| Crystal | Space group | System | Method | Result | measured |
|---|---|---|---|---|---|
| GaAgO2 | P3m1 | - | r²SCAN | V/N 13.3 A^3/atom | GaAgO2 (Pna21): volume 13.59 Å³/atom (293 K, diffraction) |
| V2HgP4O14 | P-1 | (010)-plane biaxial strain: -1% | GGA-PBE | magnetization M 0.11 Bohr magnetons per atom | - |
| o-HfO2 | Pca2_1 | uniaxially strained by +1.6% along [010] | rev-vdW-DF2 | electron effective mass 1.82 m_e | - |
| ZnSn | Pbca | - | DFT-LDA | V/N 22.0 A^3/atom | - |